Calculated properties

When β-silicon nitride (under an applied pressure of 6 GPa) is calculated with DFT (r2SCAN), the volume is 10.2 Å³ per atom. In the lab, Si3N4 (P63/m) at ambient pressure shows a volume of 10.40 Å³/atom (295 K, diffraction).
When silver(I) selenide (space group #225) (under biaxial strain of -2.4% in the (001) plane) is calculated with PBE+D3(BJ), the volume is 21.1 Å³ per atom. As measured, unstrained Ag2Se (P212121) has a volume of 19.80 Å³/atom (diffraction).